RhCoAl2 (No. 225)
functional: SevenNet-l3i5 (machine-learned potential)
cell volume per atom: 12.7 A^3/atom

Zr2ZnIn (P4/mmm)
functional: r2SCAN meta-GGA
cell volume per atom: 20.1 A^3/atom

YbAl2Si2 (P-3m1)
functional: r2SCAN meta-GGA
cell volume per atom: 20.1 A^3/atom

Cu2ZnSnS4 (Pmc21)
functional: PET-OMat-S (machine-learned potential)
cell volume per atom: 20.4 A^3/atom
experimental value: Cu2ZnSnS4 (I-4): volume = 20.02 Å³/atom (293 K, diffraction)

SnSi8C (No. 160)
functional: DFT (PBEsol)
cell volume per atom: 19.2 A^3/atom

AsTe (Fm-3m)
functional: HISS
cell volume per atom: 24.9 A^3/atom

RuSn8 (P-62m)
functional: MACE-MPA-0 (machine-learned potential)
cell volume per atom: 25.6 A^3/atom

WNiAl (No. 65)
functional: DFT (PBEsol)
cell volume per atom: 13.4 A^3/atom

Sr3IrC3P2N (No. 6)
functional: PET-OMat-S (machine-learned potential)
cell volume per atom: 21.9 A^3/atom

ZrOsFeSn (No. 215)
functional: PET-OMat-S (machine-learned potential)
cell volume per atom: 16.3 A^3/atom

Y4Sc2O9 (No. 14)
functional: MACE-MPA-0+D3(BJ) (machine-learned potential)
cell volume per atom: 14.5 A^3/atom

Ni3Si4 (No. 12)
functional: MACE-MPA-0 (machine-learned potential)
cell volume per atom: 12.9 A^3/atom

ordered BaSi0.75Ge2.25 (No. 8)
functional: PET-MAD-S 1.6 (machine-learned potential)
cell volume per atom: 24.8 A^3/atom

corundum-type gallium(III) oxide
functional: r2SCAN meta-GGA
cell volume per atom: 9.7 A^3/atom
experimental value: Ga2O3 (C2/m): volume = 10.44 Å³/atom (273 K, diffraction)

ordered AgCl0.5Br0.5 (No. 122)
functional: optPBE-vdW
cell volume per atom: 29.7 A^3/atom

Ti5Ru7 (No. 164)
functional: r2SCAN meta-GGA
cell volume per atom: 15.3 A^3/atom

Ti2Cu3Al (No. 65)
functional: DFT (PBEsol)
cell volume per atom: 13.6 A^3/atom

RuGeSi (P4/nmm)
functional: DFT (PBEsol)
cell volume per atom: 15.0 A^3/atom

calcium disulfide (No. 71)
functional: HSE06 hybrid DFT
cell volume per atom: 23.5 A^3/atom

Y9Al3SO2 (P-3m1)
functional: r2SCAN meta-GGA
cell volume per atom: 22.8 A^3/atom

Cd4MgS3Te2 (No. 8)
functional: r2SCAN meta-GGA
cell volume per atom: 28.6 A^3/atom

SrSc4Ni5 (No. 123)
functional: r2SCAN+rVV10
cell volume per atom: 16.7 A^3/atom

CdTiTeO6 (No. 149)
functional: r2SCAN+D3(BJ)-ATM
cell volume per atom: 12.2 A^3/atom

post-perovskite magnesium metagermanate (No. 63)
functional: rigid-ion Morse (force field)
cell volume per atom: 9.4 A^3/atom
experimental value: MgGeO3 (C2/c): volume = 10.88 Å³/atom (293 K, diffraction)

Ga3PSb2 (No. 156)
functional: PET-OMat-S (machine-learned potential)
cell volume per atom: 26.9 A^3/atom

rock-salt mercuric telluride
functional: HSE06 hybrid DFT
cell volume per atom: 28.0 A^3/atom
experimental value: HgTe (F-43m): volume = 33.85 Å³/atom (diffraction)

RuNi3Ge2 (No. 26)
functional: r2SCAN meta-GGA
cell volume per atom: 12.3 A^3/atom

SrAuAg2 (R3m)
functional: r2SCAN meta-GGA
cell volume per atom: 24.6 A^3/atom

Hf3Zr3GaBi2 (No. 189)
functional: MS1
cell volume per atom: 22.0 A^3/atom

LaCoPbGeSi (No. 44)
functional: MACE-MPA-0 (machine-learned potential)
cell volume per atom: 21.0 A^3/atom

ordered LiTe0.5S1.5 (No. 14)
functional: DFT (PBEsol)
cell volume per atom: 19.4 A^3/atom

La4AlInO (I4mm)
functional: SevenNet-0 (machine-learned potential)
cell volume per atom: 29.9 A^3/atom